MgZr2O5 [Cmcm], (001) surface, 10.4 Å thin film; DFT (PBEsol); ionization potential (IP) 5.40 eV
2H-TaS2 [P63/mmc], two-dimensional crystal, 5 monolayers; DFT-LDA; work function 6.20 eV [measured: TaS2 (P63/mmc): work function 5.6 eV]
WGeSi [I4mm], (100) surface, 6.5 Å thin film; DFT (PBEsol); work function 4.94 eV
Fe, slab model of the (111) surface, around 8 angstroms thick, outermost iron swapped out for manganese; DFT (PBE); calculated band-gap energy 0.00 eV
KInTe2 [I4/mcm]; rSCAN; calculated smallest direct gap 1.487 eV
Ti2TaMoSi4 [Pmm2]; SCAN; density of states N(E) averaged over approximately E_F ± 0.4 eV 0.453 states/eV per atom
IrCuAl2 [P4/mmm], (110) surface, 10.5 Å thin film; DFT (PBE); work function 4.67 eV
Sb2STe2 [R3m], neutral sulfur antisite on the antimony site (3-fold site), 35 atoms per supercell; PBE+D3(BJ); average outward displacement of the defect's nearest neighbors 0.177 Å; largest atomic shift in the host crystal 0.347 Å
AlRe3 [Fm-3m]; MS2; E_f 0.02 eV per atom
ScAgP2S6 [P-31c], hafnium at the scandium position, 1/4 substitution; DFT (PBEsol) (remark: doubtful: it includes the strain energy of another functional's geometry); ΔE_sub 1.65 eV
GeSb2STe3 [R3m], two-dimensional crystal, number of layers: 1; rev-vdW-DF2 (remark: doubtful); electron affinity χ 4.68 eV
γ-LiAlO2, (001) surface, 6.3 Å thin film; rigid-ion Morse (force field); surface energy 1.98 J m-2